Computed values

Task: estimate the AM05+U result for tetragonal strontium titanium oxide (I4/mcm) (biaxially strained by -2% in the (001) plane).
Answer: average electron effective mass 0.71 m_0
In experiments on unstrained SrTiO3 (I4/mcm), the electron mass is 1.5 m_e (single crystal, quantum oscillations).

Q: What does r2SCAN+rVV10 give for tetragonal lithium indium oxide (+3% biaxial strain in (001), no Poisson relaxation)?
A: The average electron effective mass is 0.30 m_0.